DFT results

rutile VO2 by DFT-LDA → volume 9 Å³/atom [measured: volume = 9.77 Å³/atom (diffraction)]
YLaSiGeO7 in P1 by GGA-PBEsol (remark: doubtful) → hole mass (harmonic mean over directions) 2.225 m_e
Ag1 Al1 in I4_1/amd, (001) slab, 8.4 Å slab by WC → work function 4.5 eV
Al5 As3 In1 P3 in Cm, (010) slab, 17.9 Å slab by DFT-LDA (remark: doubtful: it includes the strain energy of another functional's geometry) → surface energy 1.0 J/m2
La6PbSn in P4/mmm, Ca substituting for La (next to 8 La, 2 Pb and 2 Sn), 16.7% Ca by GGA-PBE → lattice constant a 5.067 Å, lattice constant c 10.18 Å, mean distance from the doped site to its 12 nearest neighbours 3.586 Å, change in volume per atom -0.009 %
GaAlP2 in P-4m2, (100) surface, 5.8 Å film by HSE06@PBE → electron affinity 4.9 eV
ordered Cd0.5Zn0.5Te in P1, Al_Zn center (site 2 of 2), 1 in every 8 substituted by r2SCAN meta-GGA → theoretical widest gap near the Fermi level 1.281 eV, theoretical gap between filled and empty levels 0.000 eV
1T-SnSSe, isolated sheet, 4 monolayers by HSE06 hybrid DFT (remark: doubtful) → electron affinity 5.6 eV
Cd6SeTe5 in Cm by GGA-PBE → theoretical band gap 0.6 eV
perovskite CdSnO3, (001) slab, 5.5 Å slab by GGA-PBE → electron affinity 5.4 eV
Mg3 S1 Se1 Te1 in P3m1 by GGA-PBE → lattice constant a 4.277 Å, lattice constant c 10.55 Å, density 3.096 g/cm³, mean distance to the nearest neighbour 2.567 Å, shortest distance between two atoms 2.462 Å
tetragonal AgInS2, (110) slab, 8.4 Å slab by r2SCAN meta-GGA → ionization potential 6.1 eV